Simulation summary

1. Ag$_3$Au$_3$Sn$_2$ (space group Pm): DFT (PBEsol) mean distance from the Au site to its 12 nearest neighbours 2.957 Å
2. AgIn (space group P4/mmm): DFT (PBEsol) volume 19.8 Å³ per atom
3. RuCo$_2$NiSi$_8$ (space group Cmmm), pressurized to 2.5 GPa: DFT (PBEsol) volume 13.0 Å³ per atom
4. vacancy-ordered double perovskite Rb$_2$SnCl$_6$: DFT (PBE) volume 31.6 Å³ per atom; vs experiment: volume 28.94 Å³/atom (diffraction)
5. Pb$_2$HfTiO$_6$ (space group I4mm), (100)-plane biaxial strain: +2%: DFT (PBEsol) electron effective mass 0.49 electron masses
6. La$_2$CuTiO$_6$ (space group Fm$\bar{3}$m): MACE-MPA-0 (machine-learned potential) longitudinal speed of sound in a polycrystal 6.175 km/s, transverse speed of sound in a polycrystal 2.774 km/s, elastic Debye temperature 403.9 K
7. cubic Cu$_2$Se: DFT (PBE) bulk modulus 82 GPa
8. Nb$_6$PtPd (space group P4/mmm), (110)-plane biaxial strain: +1%: r2SCAN+rVV10 calculated band gap 0.00 eV
9. TiMoSi$_2$ (space group Pmc2$_1$), (100)-plane biaxial strain: +2.25%: DFT (PBE) volume 14.7 Å³ per atom
10. HfVNi2 (space group P4/mmm): DFT (PBE) density of states at the Fermi level 1.389 states/eV per atom, mean Fermi velocity 2.479 10⁵ m/s
11. PbSi$_4$CGe$_4$ (space group Cm): PET-MAD-S 1.6 (machine-learned potential) shear modulus (Hill average) 47.88 GPa, Young's modulus (Hill average) 120.4 GPa, Poisson's ratio (Hill average) 0.258, longitudinal speed of sound in a polycrystal 5.348 km/s, transverse speed of sound in a polycrystal 3.057 km/s, elastic Debye temperature 371.6 K
12. Ti$_3$Se$_5$Te (space group P3m1), at the lattice parameters of Hf$_3$Se$_5$Te: PBE+D3(BJ) (remark: doubtful) density of states within about 0.2 eV of the Fermi level 0.303 states/eV per atom
13. InGaAsSb (space group Pm), -3% biaxial strain in the (010) plane: DFT (PBEsol) longest distance from As to its first shell of neighbours 2.630 Å, strain normal to the (010) plane 2.430 %
14. ScBP$_2$ (space group P3m1): DFT-LDA formation energy -0.28 eV per atom
15. NiAuIn$_2$ (space group P2/m), (100)-plane biaxial strain: +1.5%: DFT (PBE) density of states within about 0.4 eV of the Fermi level 0.385 states/eV per atom, mean in-plane stress, positive in tension 1.710 GPa
16. Ir4CoCu4Al7 (space group Cmm2), -2.25% biaxial strain in the (100) plane: DFT (PBEsol) magnetic moment 0.13 μB per atom
17. IrPt2NiSi4 (space group Pm): DFT (PBEsol) lattice constant a 5.391 Å, lattice constant b 3.493 Å, lattice constant c 5.927 Å, density 11.21 g/cm³, mean distance to the nearest neighbour 2.375 Å, β of the conventional cell 90.04 °
18. TaNb$_2$CN$_2$ (space group C2), (100)-plane biaxial strain: +2.4%: DFT-LDA (remark: doubtful: the k-mesh, or the interpolation on it, may be too coarse) density of states within about 0.2 eV of the Fermi level 0.438 states/eV per atom
19. delta-MoN (space group P6$_3$mc), (0001)-plane biaxial strain: +1%: DFT-LDA (remark: doubtful: the average over energy may be far from the value at the Fermi level itself, and can even change the other way) density of states within about 0.4 eV of the Fermi level 0.395 states/eV per atom
20. CsRbSnBr6 (space group F-43m): DFT (PBE) volume 38.2 Å³ per atom
21. In$_2$AlN$_3$ (space group P3m1), (0001)-plane biaxial strain: -2%: PBEsol+D3 volume 13.5 Å³ per atom
22. Nb2O5 (space group Pmm2): PBE0@PBE calculated band gap 3.99 eV; vs experiment: Nb2O5 (phase not stated): band gap 3.4 eV (n-type)
23. Ga$_3$PAs$_2$ (space group P3m1), (0001)-plane biaxial strain: +0.75%: DFT (PBE) volume 23.0 Å³ per atom
24. Mg$_3$Zn$_5$O$_8$ (space group P3m1), ordering with P3m1 symmetry, 12% of pairs unlike: DFT (PBEsol) density 4.617 g/cm³, mean distance to the nearest neighbour 1.973 Å, lattice constant a 3.256 Å, lattice constant c 20.68 Å